GGA-PBE gives rhombohedral AuAgIn₆ (R3̄m, no. 166) a lattice constant a of 4.680 Å, a lattice constant c of 33.05 Å, a density of 7.896 g/cm³ and a mean distance to the nearest neighbour of 2.969 Å. GGA-PBEsol predicts that Ti2TaVC4 (C2/m) (-3% biaxial strain in the (001) plane) has a lattice constant a of 9.786 Å, a lattice constant b of 2.953 Å, a lattice constant c of 5.347 Å, a density of 8.200 g/cm³, a mean distance to the nearest neighbour of 2.084 Å and a shortest distance from Ti to its first shell of neighbours of 2.084 Å. PBE+U predicts that monoclinic V₆PbO₁₅ (Cm, no. 8) has a lattice constant a of 15.71 Å, a lattice constant b of 3.735 Å, a lattice constant c of 10.39 Å and a β of the conventional cell of 110.8 °. GGA-PBE predicts that monoclinic ordered Si₀.₅Ge₀.₅ (Pm, no. 6) (-1.6% uniaxial strain parallel to [010]) has a lattice constant a of 6.534 Å, a lattice constant b of 3.888 Å, a lattice constant c of 6.873 Å, a density of 3.831 g/cm³, a mean distance to the nearest neighbour of 2.401 Å and a shortest distance from Si to its first shell of neighbours of 2.372 Å. GGA-PBEsol gives TiMoN2 (R-3m) a lattice constant a of 2.973 Å, a lattice constant c of 14.98 Å, a density of 7.462 g/cm³ and a mean distance to the nearest neighbour of 2.103 Å. GGA-PBE predicts that CrGa4 (C2/m) (-1% biaxial strain in the (001) plane) has a lattice constant a of 8.978 Å, a lattice constant b of 3.778 Å, a lattice constant c of 6.197 Å, a density of 6.899 g/cm³, a mean distance to the nearest neighbour of 2.694 Å and a shortest distance from Cr to its first shell of neighbours of 2.755 Å. GGA-PBEsol predicts that a sheet of BiSb3Se6 has a lattice constant a of 4.025 Å, a lattice constant b of 6.982 Å, a mean distance to the nearest neighbour of 2.805 Å, a height between the outermost atoms of 6.900 Å, a shortest distance from Sb to its first shell of neighbours of 2.721 Å and a longest distance from Sb to its first shell of neighbours of 3.044 Å. GGA-PBEsol gives W3MoC4 (Imm2) (+0.75% uniaxial strain along [100]) a lattice constant a of 2.920 Å, a lattice constant b of 11.28 Å, a lattice constant c of 5.002 Å, a density of 14.02 g/cm³, a mean distance to the nearest neighbour of 2.185 Å and a shortest distance from C to its first shell of neighbours of 2.180 Å. GGA-PBEsol predicts that orthorhombic Mg₃B₂O₆ (Pnnm, no. 58) ((010) in-plane biaxial strain of -1.5%) has a lattice constant a of 4.435 Å, a lattice constant b of 5.428 Å, a lattice constant c of 8.299 Å, a density of 3.167 g/cm³, a mean distance to the nearest neighbour of 1.564 Å and a shortest distance from B to its first shell of neighbours of 1.376 Å. When Mg3B2O6 (Pnnm) is measured, a = 4.497, b = 5.398, c = 8.416 Å (diffraction, on the paper's own axes). When unstrained Mg3B2O6 (kotoite, Pnnm) is measured, the density is 3.09 g/cm³ (calculated from cell, X-ray). GGA-PBEsol predicts that monoclinic LiYO2 (P21/c) (-3.6% uniaxial strain along [010]) has a lattice constant a of 6.239 Å, a lattice constant b of 5.872 Å, a lattice constant c of 6.366 Å, a density of 4.199 g/cm³, a mean distance to the nearest neighbour of 1.955 Å and a shortest distance from Y to its first shell of neighbours of 2.190 Å. Experimentally, LiYO2 (P21/c) has a = 6.116, b = 6.189, c = 6.197 Å (structure determination, on the paper's own axes). Experimentally, unstrained LiYO2 (phase not stated) has a density of 4.12 g/cm³. GGA-PBE gives tetragonal Ag₂PbSnSe₄ (I4̄, no. 82) a lattice constant a of 6.249 Å, a lattice constant c of 12.87 Å, a density of 5.667 g/cm³, a mean distance to the nearest neighbour of 2.670 Å, a shortest distance from Se to its first shell of neighbours of 2.600 Å and a longest distance from Se to its first shell of neighbours of 2.971 Å. GGA-PBEsol predicts that trigonal InGaAlSb₃ (P3m1, no. 156) (-2% uniaxial strain parallel to [11̄00]) has a lattice constant a of 4.372 Å, a lattice constant c of 10.89 Å, a density of 5.238 g/cm³, a mean distance to the nearest neighbour of 2.674 Å, a shortest distance from Ga to its first shell of neighbours of 2.655 Å and a longest distance from Ga to its first shell of neighbours of 2.683 Å. GGA-PBEsol predicts that beta-diplatinum silicide has a lattice constant a of 6.491 Å, a lattice constant c of 3.544 Å, a density of 16.11 g/cm³, a mean distance to the nearest neighbour of 2.420 Å, a shortest distance from Si to its first shell of neighbours of 2.371 Å and a longest distance from Si to its first shell of neighbours of 2.521 Å. Experiment gives Pt2Si (P-62m) a = 6.436, c = 3.569 Å (β, Fe2P type) and a density of 16.271 g/cm³ (β, Fe2P type, X-ray density). GGA-PBE gives Cd2SSe (C2/m) (+1.5% biaxial strain in the (100) plane) a lattice constant a of 13.07 Å, a lattice constant b of 4.026 Å, a lattice constant c of 7.034 Å, a density of 6.142 g/cm³, a mean distance to the nearest neighbour of 2.682 Å and a shortest distance from Cd to its first shell of neighbours of 2.671 Å. LDA gives orthorhombic ZnAl₂S₂Se₂ (Cmm2, no. 35) a lattice constant a of 7.362 Å, a lattice constant b of 7.498 Å, a lattice constant c of 5.366 Å, a density of 3.828 g/cm³ and a mean distance to the nearest neighbour of 2.311 Å. GGA-PBEsol predicts that MnTe (P63/mmc) (at 1 GPa) has a lattice constant a of 3.957 Å, a lattice constant c of 6.184 Å, a density of 7.229 g/cm³, a mean distance to the nearest neighbour of 2.759 Å, a shortest distance from Mn to its first shell of neighbours of 2.759 Å and a longest distance from Mn to its first shell of neighbours of 3.092 Å. Experiment gives MnTe (NiAs type, P63/mmc) at ambient pressure a = 4.132, c = 6.712 Å. Experiment gives MnTe (hexagonal, P63/mmc) at ambient pressure a density of 6.2 g/cm³.